Calculated properties

crystal, symmetry, system, theory, remark, specific surface energy [J m⁻²], lab value
hexagonal Pd3Ti3Ge2Si (10-10), #189, 11.3 Å thick film, r2SCAN, -, 2.1, -
tetragonal intermetallic YTi2Al4 (1 0 0), #139, 10.3 Å thick film, r2SCAN, -, 1.8, -
tetragonal intermetallic NbIr5Ga4 (1 1 0), #123, 8.3 Å thick film, r2SCAN, -, 1.9, -
hexagonal intermetallic TaRuCo (10-10), #194, 10.9 Å thick film, PBEsol, -, 2.9, -
Zr6C5, C2/m, "(110) surface, 14.2 Å film", HSE06, doubtful: it includes the strain energy of another functional's geometry, 2.6, -
tetragonal ordered Mg0.5Zn0.5Sc (1 1 0), #123, 7.0 Å thick film, r2SCAN, -, 1.3, -
CaNi2O5, Pmmn, "(100) surface, 5.4 Å film", PBEsol, -, 0.6, -
monoclinic intermetallic V9Mo2 (1 1 0), #12, 11.9 Å thick film, r2SCAN, -, 3.0, -
tetragonal uranium nickel antimonide UNiSb2 (1 0 0), #129, 8.6 Å thick film, MACE-MPA-0 (machine-learned potential), -, 0.9, -
Ba2CdTeO6, Fm-3m, "(110) surface, 11.8 Å film", MACE-MPA-0 (machine-learned potential), -, 0.9, -
Fe7Si, I4/mmm, "(100) surface, 9.8 Å film", PBEsol, -, 2.7, -
orthorhombic calcium iridium oxide CaIrO3 (0 0 1), #62, 10.5 Å thick film, HSE06, doubtful: it includes the strain energy of another functional's geometry, 1.6, -
Sr2MgZn, R3m, "(11-20) surface, 9.5 Å film", r2SCAN, -, 0.5, -
Ca2Pd2Bi, P4/mbm, "(100) surface, 11.6 Å film", PET-MAD-S 1.6 (machine-learned potential), -, 0.8, -
CaMgIn, P4/nmm, "(100) surface, 4.4 Å film", PBEsol, -, 0.8, -
tetragonal ordered Sr0.8Ca0.2O (0 0 1), #87, 10.1 Å thick film, SCAN+rVV10, doubtful: it includes the strain energy of another functional's geometry, 0.7, -
WRhPtNi, I-4m2, "(100) surface, 7.6 Å film", r2SCAN, -, 2.9, -
orthorhombic intermetallic LaAuInGa2 (1 0 0), #44, 8.7 Å thick film, PBEsol, -, 1.0, -
PdTl2, I4/mcm, "(101) surface, 6.5 Å film", SG4, doubtful: it includes the strain energy of another functional's geometry, 0.7, -
tetragonal intermetallic Sc4NiCu3 (1 1 0), #123, 11.2 Å thick film, PBEsol, -, 1.4, -
orthorhombic vanadium aluminum fluoride VAlF5 (0 0 1), #71, 11.3 Å thick film, PBEsol, -, 1.0, -
monoclinic uranium silver thallium selenide UAg2Tl2Se4 (0 1 0), #12, 6.3 Å thick film, LDA, doubtful: it includes the strain energy of another functional's geometry, 0.6, -
tetragonal hafnium zirconium niobium silicide HfZrNb2Si2 (1 0 0), #107, 5.7 Å thick film, vdW-DF3-opt1, doubtful: it includes the strain energy of another functional's geometry, 2.6, -
tetragonal intermetallic AgCu3 (1 1 0), #123, 11.4 Å thick film, r2SCAN, -, 1.4, -
tetragonal intermetallic Ta3WMo2 (1 0 1), #123, 9.1 Å thick film, rev-vdW-DF2, doubtful: it includes the strain energy of another functional's geometry, 3.5, -
trigonal intermetallic Ta2Nb (10-10), #164, 16.1 Å thick film, HSE06, doubtful: it includes the strain energy of another functional's geometry, 2.9, -
cubic calcium rhodium boride Ca2Rh6B (1 1 1), #225, 14.0 Å thick film, HSE06, doubtful: it includes the strain energy of another functional's geometry, 1.5, -
Bi2O3, Pbcn, "(010) surface, 10.4 Å film", PBEsol, -, 0.3, -
Pt2GeBi, Pbcm, "(010) surface, 10.9 Å film", HSE12, doubtful: it includes the strain energy of another functional's geometry, 0.8, -
tetragonal Pt (1 1 0), #139, 7.1 Å thick film, r²SCAN+SOC, doubtful: it includes the strain energy of another functional's geometry, 1.6, Pt (Fm-3m): mean surface energy = 2.49 J/m² (by extrapolating the liquid's surface tension to 0 K)
RbSnCl2I, P-1, "(110) surface, 9.2 Å film", r2SCAN, -, 0.1, -
B1 SrS (0 0 1), -, 12.0 Å thick film, PBEsol, -, 0.4, -